First-principles data

With DD-r²SCANH, we obtain for GaAuS2 (R-3m, #166) a theoretical band gap of 1.6 eV. With HSE06, we obtain for Sb4GaNAs4 (I-4) a formation energy of 0.3 eV/atom. With SCAN+rVV10, we obtain for In2Pd2Sc (P-3m1, #164) a volume of 20 Å³/atom. Calculations on Sc4AlGa3 (Cm) (at 5 GPa) with r2SCAN (remark: doubtful: two programs disagree under PBEsol) yield a longest distance from Al to its first shell of neighbours of 3.028 Å. With SOGGA, we obtain for RbAg2PS4 (I-42m, #121) a lowest optical phonon at the zone centre (negative if imaginary) of 25.70 cm⁻¹, a mean electronic relative permittivity of 6.373, a long-wavelength refractive index (mean over directions) of 2.525 and a birefringence (extraordinary less ordinary index) of -0.166. With r2SCAN, we obtain for LaSO3Cl (P21/m) a mean distance from S to its 3 nearest neighbours of 1.545 Å. Calculations on In2ZnTi (P4/mmm, #123) with LDA yield a density of states within about 0.2 eV of the Fermi level of 0.358 states/eV per atom and a mean Fermi velocity of 5.551 10⁵ m/s. With HSE06, we obtain for LaPtAuIn (R3m) (remark: doubtful: it includes the strain energy of another functional's geometry) a formation energy of -0.9 eV/atom. Calculations on Sc4HfTiIr6 (C2/m) (-1% biaxial strain in the (100) plane) with r2SCAN yield a density of states within about 0.4 eV of the Fermi level of 0.466 states/eV per atom, an energy relative to the unstrained cell of 3.604 meV/atom and a mean in-plane stress, positive in tension of -3.413 GPa. With r2SCAN, we obtain for LiZnP (F-43m) a volume of 15 Å³/atom. As measured, it has a volume of 16.08 Å³/atom (diffraction). Calculations on PtRu3 (Pm-3m, #221) with r2SCAN yield a density of 14.88 g/cm³, a mean distance to the nearest neighbour of 2.699 Å, a lattice constant a of 3.817 Å and a mean distance from the Ru site to its 12 nearest neighbours of 2.699 Å. Calculations on Co4N (Pm-3m, #221) (under biaxial strain of +0.8% in the (001) plane) with PBEsol yield a theoretical band gap of 0.0 eV.